First-principles data

Q: What does hybrid DFT (HSE06) give for PbSn$_{2}$GeTe$_{4}$ in P2/m, No. 10?
A: The theoretical smallest valence-to-conduction band separation at the same k-point is 0.30 eV, the theoretical SOC-corrected band gap is 0.10 eV and the theoretical min. direct gap (incl. SOC) is 0.10 eV.

Task: estimate the GW (G0W0@r²SCAN) result for tritantalum pentanitride (Ta$_{3}$N$_{5}$) in Cmcm, No. 63.
Answer: theoretical smallest valence-to-conduction band separation at the same k-point 2.45 eV, quasiparticle weight at the valence band maximum 0.76, quasiparticle weight at the conduction band minimum 0.79, theoretical SOC-corrected band gap 2.20 eV and theoretical min. direct gap (incl. SOC) 2.45 eV

Task: estimate the r²SCAN+rVV10 result for Rb4CdSb2 in R-3m.
Answer: theoretical smallest valence-to-conduction band separation at the same k-point 1.11 eV and theoretical SOC-corrected band gap 0.95 eV

Task: estimate the hybrid DFT (HSE06) result for oxygen difluoride (OF$_{2}$) in Pnma, No. 62.
Answer: theoretical smallest valence-to-conduction band separation at the same k-point 5.64 eV and theoretical SOC-corrected band gap 5.54 eV

Q: What does hybrid DFT (HSE06) give for BaZrTe$_{3}$ in Pnma, No. 62?
A: The theoretical smallest valence-to-conduction band separation at the same k-point is 0.35 eV, the theoretical SOC-corrected band gap is 0.20 eV and the theoretical min. direct gap (incl. SOC) is 0.25 eV.

Q: What does r²SCAN+rVV10 give for C$_{12}$H$_{12}$CoN$_{10}$O$_{2}$ in Aea2, No. 41?
A: The theoretical smallest valence-to-conduction band separation at the same k-point is 1.61 eV.

Task: estimate the r²SCAN+rVV10 result for Li$_{2}$CdI$_{4}$ in I$\bar{4}$, No. 82.
Answer: theoretical smallest valence-to-conduction band separation at the same k-point 3.41 eV and theoretical SOC-corrected band gap 3.09 eV

Q: What does hybrid DFT (HSE06) give for C$_{10}$H$_{16}$Cl$_{2}$Si$_{2}$ in P2$_{1}$/c, No. 14?
A: The theoretical smallest valence-to-conduction band separation at the same k-point is 5.30 eV and the theoretical SOC-corrected band gap is 5.30 eV.

Task: estimate the hybrid DFT (HSE06) result for KIn$_{2}$F$_{7}$ in Immm, No. 71.
Answer: theoretical smallest valence-to-conduction band separation at the same k-point 6.20 eV and theoretical SOC-corrected band gap 6.20 eV

Task: estimate the hybrid DFT (HSE06) result for Tl$_{2}$PbZrSe$_{4}$ in C2/c, No. 15.
Answer: theoretical smallest valence-to-conduction band separation at the same k-point 1.74 eV, theoretical SOC-corrected band gap 0.81 eV and theoretical min. direct gap (incl. SOC) 1.63 eV

Task: estimate the hybrid DFT (HSE06) result for Li$_{3}$Ge$_{3}$P$_{7}$ in P2$_{1}$/m, No. 11.
Answer: theoretical smallest valence-to-conduction band separation at the same k-point 1.47 eV and theoretical SOC-corrected band gap 1.32 eV

Q: What does hybrid DFT (HSE06) give for Ca$_{2}$MgV$_{2}$O$_{8}$·2H$_{2}$O in P$\bar{1}$, No. 2?
A: The theoretical smallest valence-to-conduction band separation at the same k-point is 5.51 eV and the theoretical SOC-corrected band gap is 5.35 eV.

Task: estimate the r²SCAN+rVV10 result for Ba$_{2}$AgO$_{2}$Br in R$\bar{3}$m, No. 166.
Answer: theoretical smallest valence-to-conduction band separation at the same k-point 2.98 eV

Task: estimate the hybrid DFT (HSE06) result for K$_{4}$ZnW$_{3}$O$_{12}$ in P$\bar{1}$, No. 2.
Answer: theoretical smallest valence-to-conduction band separation at the same k-point 6.18 eV, theoretical SOC-corrected band gap 6.12 eV and theoretical min. direct gap (incl. SOC) 6.18 eV

Experiment gives BaBrF (P4/nmm) an optical gap of 7.6 eV (excitation spectrum threshold) and a band gap of 8.3 eV (excitation spectrum threshold).
Q: What does hybrid DFT (HSE06) give for matlockite-type barium bromide fluoride?
A: The theoretical smallest valence-to-conduction band separation at the same k-point is 6.06 eV, the theoretical SOC-corrected band gap is 5.87 eV and the theoretical min. direct gap (incl. SOC) is 5.87 eV.

Q: What does hybrid DFT (HSE06) give for C$_{15}$H$_{10}$BBrF$_{2}$N$_{2}$ in P$\bar{1}$, No. 2?
A: The theoretical smallest valence-to-conduction band separation at the same k-point is 2.27 eV and the theoretical SOC-corrected band gap is 2.27 eV.

Q: What does hybrid DFT (HSE06) give for huntite-type CeFe3(BO3)4?
A: The theoretical smallest valence-to-conduction band separation at the same k-point is 2.33 eV.

Q: What does hybrid DFT (HSE06) give for RbPaOS$_{2}$ in P2$_{1}$/m, No. 11?
A: The theoretical smallest valence-to-conduction band separation at the same k-point is 3.49 eV, the theoretical SOC-corrected band gap is 3.39 eV and the theoretical min. direct gap (incl. SOC) is 3.46 eV.

Q: What does r²SCAN+U+rVV10 give for K3Na3FeCl8 in C2/m?
A: The theoretical smallest valence-to-conduction band separation at the same k-point is 3.24 eV.

Task: estimate the DFT (r2SCAN) result for HgZn$_{2}$PuO$_{6}$ in P1, No. 1.
Answer: theoretical smallest valence-to-conduction band separation at the same k-point 1.16 eV and theoretical SOC-corrected band gap 0.98 eV

Q: What does hybrid DFT (HSE06) give for MgNi$_{3}$F$_{8}$ in R$\bar{3}$m, No. 166?
A: The theoretical smallest valence-to-conduction band separation at the same k-point is 6.21 eV.

Task: estimate the hybrid DFT (HSE06) result for Rb$_{2}$ReH$_{9}$ in P$\bar{6}$2m, No. 189.
Answer: theoretical smallest valence-to-conduction band separation at the same k-point 6.40 eV, theoretical SOC-corrected band gap 6.10 eV and theoretical min. direct gap (incl. SOC) 6.21 eV

Task: estimate the hybrid DFT (HSE06) result for Cs$_{2}$TlMo$_{3}$F$_{12}$ in C2/m, No. 12.
Answer: theoretical smallest valence-to-conduction band separation at the same k-point 3.40 eV

Q: What does hybrid DFT (HSE06) give for C$_{26}$H$_{28}$N$_{6}$O$_{4}$S$_{2}$ in P$\bar{1}$, No. 2?
A: The theoretical smallest valence-to-conduction band separation at the same k-point is 3.82 eV and the theoretical SOC-corrected band gap is 3.80 eV.

Q: What does hybrid DFT (HSE06) give for Ag$_{3}$InGa$_{2}$Se$_{6}$ in I$\bar{4}$, No. 82?
A: The theoretical smallest valence-to-conduction band separation at the same k-point is 1.26 eV and the theoretical SOC-corrected band gap is 1.22 eV.

Measurements on PbCl2 (Pnma) find a band gap of 4.86 eV (probably a direct gap, at an unstated temperature, from optical spectra, on microcrystals embedded in NaCl) and a band gap of 4.86 eV (orthorhombic, 5 K, from n=1 and n=2 excitons, assumed hydrogenic, exciton series).
Task: estimate the hybrid DFT (HSE06) result for cotunnite (plumbous chloride) in Pnma, No. 62.
Answer: theoretical smallest valence-to-conduction band separation at the same k-point 4.13 eV, theoretical SOC-corrected band gap 3.35 eV and theoretical min. direct gap (incl. SOC) 3.51 eV

Task: estimate the hybrid DFT (HSE06) result for RaHf(BO3)2 in R-3c.
Answer: theoretical smallest valence-to-conduction band separation at the same k-point 6.06 eV, theoretical SOC-corrected band gap 6.06 eV and theoretical min. direct gap (incl. SOC) 6.06 eV

Q: What does hybrid DFT (HSE06) give for MnIn$_{2}$F$_{6}$ in P$\bar{1}$, No. 2?
A: The theoretical smallest valence-to-conduction band separation at the same k-point is 3.83 eV.

Task: estimate the hybrid DFT (HSE06) result for β-tetrabromogermane.
Answer: theoretical smallest valence-to-conduction band separation at the same k-point 4.24 eV and theoretical SOC-corrected band gap 4.15 eV

Task: estimate the hybrid DFT (HSE06) result for Li$_{3}$Mg$_{2}$PaSe$_{6}$ in C2/m, No. 12.
Answer: theoretical smallest valence-to-conduction band separation at the same k-point 2.81 eV, theoretical SOC-corrected band gap 2.61 eV and theoretical min. direct gap (incl. SOC) 2.64 eV

Task: estimate the hybrid DFT (HSE06) result for CsNa$_{2}$SbS$_{4}$ in I$\bar{4}$2m, No. 121.
Answer: theoretical smallest valence-to-conduction band separation at the same k-point 3.56 eV, theoretical SOC-corrected band gap 3.55 eV and theoretical min. direct gap (incl. SOC) 3.55 eV

Task: estimate the hybrid DFT (HSE06) result for CsKReF$_{6}$ in P$\bar{3}$1c, No. 163.
Answer: theoretical smallest valence-to-conduction band separation at the same k-point 4.86 eV